DFT results

Crystal  Space group  Functional  V/N [A^3/atom]  observed
BiI3  Pnma  PBE  55.5  BiI3 (R-3): volume = 42.23 Å³/atom (diffraction)
Rb3Mo2Cl9  No. 160  r2SCAN  27.6  Rb3Mo2Cl9 (P63/mmc): volume = 27.00 Å³/atom (diffraction)
NaZn4As3  No. 164  r2SCAN  20.6  NaZn4As3 (R-3m): volume = 20.61 Å³/atom (200 K, diffraction)
ordered K0.25Na0.75H  No. 221  r2SCAN  16.4  -
La2NiSnTe  No. 194  r2SCAN  28.6  -
CaIr2P2  No. 154  PBE  18.2  volume = 17.74 Å³/atom (diffraction)
Co3AgN  No. 221  r2SCAN  11.1  -
MnRuAl  No. 99  r2SCAN  13.6  -